According to r²SCAN, ScNiGeSi [Cmcm, #63] has a net magnetic moment μ of 0.0 μ_B/atom. At the r²SCAN level, Rb3TaTe5 [P63/m, #176] shows a net magnetic moment μ of 0.0 μ_B/atom. At the GGA-PBE level, YWB2 [Pnma] shows a net magnetic moment μ of 0.0 μ_B/atom. At the r²SCAN+U level, NaFeAs2O7 [P21, #4] shows a net magnetic moment μ of 0.0 μ_B/atom. According to r²SCAN, Y3RhSi3 [C2/m, #12] has a net magnetic moment μ of 0.0 μ_B/atom. According to GGA-PBE, CsB2F7 [Imm2, #44] has a net magnetic moment μ of 0.0 μ_B/atom. At the r²SCAN+U+rVV10 level, Sr2FeO3F [P4/nmm, #129] shows a net magnetic moment μ of 0.0 μ_B/atom. At the r²SCAN+rVV10 level, KNaV2N4 [Pmma, #51] shows a net magnetic moment μ of 0.0 μ_B/atom. At the r²SCANh level, NaLiGeF6 [P312, #149] shows a net magnetic moment μ of 0.0 μ_B/atom. At the r²SCAN level, Ba3Hf3O6(BO3)2 [P-62m] shows a net magnetic moment μ of 0.0 μ_B/atom. At the r²SCAN level, NaOsSn4 [I4/mcm, #140] shows a net magnetic moment μ of 0.0 μ_B/atom. At the r²SCAN level, Mn3FePt5Ga [P4/nmm] shows a net magnetic moment μ of 0.0 μ_B/atom. According to optB86b-vdW, Si2O2NF [Cc, #9] has a net magnetic moment μ of 0.0 μ_B/atom. According to GGA-PBE, YPt4Si2 [P42/mnm] has a net magnetic moment μ of 0.0 μ_B/atom. At the GGA-PBE level, tin(II) oxide [P-43m, #215] shows a net magnetic moment μ of 0.0 μ_B/atom. According to r²SCAN+U+rVV10, MnBO3 [R-3] has a net magnetic moment μ of 0.8 μ_B/atom. According to HSE06, orthorhombic perovskite CaCrO3 has a net magnetic moment μ of 0.0 μ_B/atom. At the r²SCAN level, olivine-type LiInGeO4 shows a net magnetic moment μ of 0.0 μ_B/atom. At the r²SCAN level, YAsO3 [Pnma, #62] shows a net magnetic moment μ of 0.0 μ_B/atom. According to r²SCAN, Lu2AsO2 [Ibam, #72] has a net magnetic moment μ of 0.0 μ_B/atom. At the r²SCAN level, Y6NiSi2 [P-62m] shows a net magnetic moment μ of 0.3 μ_B/atom. According to GGA-PBE, Ti6BiSb [P-4m2] has a net magnetic moment μ of 0.0 μ_B/atom. In experiments on La2NiMnO6 (P21/c), the saturation moment per atom is 0.42 μB (polycrystal, magnetization at 5 K). According to r²SCAN, monoclinic lanthanum nickel manganese oxide has a net magnetic moment μ of 0.5 μ_B/atom. According to r²SCAN, La4Fe3O12 [R-3, #148] has a net magnetic moment μ of 0.0 μ_B/atom. According to r²SCAN, TlBiF6 [P-6] has a net magnetic moment μ of 0.0 μ_B/atom. According to r²SCAN+rVV10, RbCuBr4 [C2/c, #15] has a net magnetic moment μ of 0.0 μ_B/atom. According to r²SCAN, potassium tribromide [P4/mmm, #123] has a net magnetic moment μ of 0.0 μ_B/atom. At the r²SCAN level, La7Os4C9 [C2/m, #12] shows a net magnetic moment μ of 0.0 μ_B/atom. At the HSEsol level, Mg2SeS [R-3m] shows a net magnetic moment μ of 0.0 μ_B/atom. At the r²SCAN level, Ba3Fe2O8 [C2/m, #12] shows a net magnetic moment μ of 0.0 μ_B/atom. At the HSE06 level, wurtzite beryllium telluride shows a net magnetic moment μ of 0.0 μ_B/atom. At the r²SCAN level, NaCaZr2F11 [Cm, #8] shows a net magnetic moment μ of 0.0 μ_B/atom.